Compound	Space group	System	Theory	Remark	Result	measured
PdPTe	Cm	-	LDA	-	a-axis lattice constant 6.905 angstrom; lattice parameter b 3.630 angstrom; c-axis length 4.605 angstrom; density ρ 7.640 g cm⁻³; average nearest-neighbour interatomic distance 2.461 angstrom; lattice parameter β (conventional cell) 93.65 degrees	-
TiGeSi	F222	(110) surface, 6.3 Å thick layer	SevenNet-0 (machine-learned potential)	-	surface formation energy 1.14 J m-2	-
TaNb₃C₂N₂	Pm	boron replacing carbon (B_C) (next to 4 Nb and 2 Ta), 25% B substitution	PBE	-	average DOS within approximately ±0.4 eV of the Fermi level 0.569 states/eV per atom	-
HfTiN	Cmmm	(100) surface, 10.4 Å thick layer	PBE	-	average DOS within approximately ±0.2 eV of the Fermi level 0.701 states/eV per atom	-
TaMoS₂Se₂	P-6m2	antimony replacing sulfur (Sb_S), 1 in every 8, with -3% equibiaxial strain parallel to (0001) in the ordered crystal's frame	PBE+D3(BJ)	doubtful	average DOS within approximately ±0.4 eV of the Fermi level 0.545 states/eV per atom	-
LiHgP	R3m	copper replacing mercury (Cu_Hg), biaxial ε_∥ = +3% on (111), doping level 1/8	PBEsol+D3	-	theoretical electronic gap between occupied and empty levels 0.000 eV	-
cubic BaMoO₃	-	neutral molybdenum-site vacancy (V_Mo), 40 atoms per supercell, pure elements as reference	PBEsol	doubtful: the cell's symmetry or starting geometry may have kept it from a lower structure	formation enthalpy 2.46 eV	-
Au	Fm-3m	(111) surface, 4.7 Å film	r2SCAN	doubtful: it includes the strain energy of another functional's geometry	surface formation energy 0.80 J m-2	Au (Fm-3m): mean surface energy = 1.41 J/m² (at melting point, in vacuum, zero creep)
AlInP2	P-4m2	-	LDA	-	hole effective mass (harmonic mean over directions) 0.235 m₀; mixing energy relative to AlP and InP in the F-43m structure 10.87 meV/atom	-
ZnI2O6	P21	-	PBEsol	-	theoretical maximum gap around the Fermi energy 2.908 eV; theoretical electronic gap between occupied and empty levels 2.908 eV	band gap = 3.9 eV (powder, optical absorption edge)
CdCl₂	P-4m2	free-standing 2D crystal, 5 ML	PBE+D3(BJ)	-	ionisation energy 7.80 eV	-
TaTiRu₂	P4/mmm	(110) surface, 4.4 Å thick layer	PET-OMAD-S (machine-learned potential)	-	surface formation energy 2.26 J m-2	-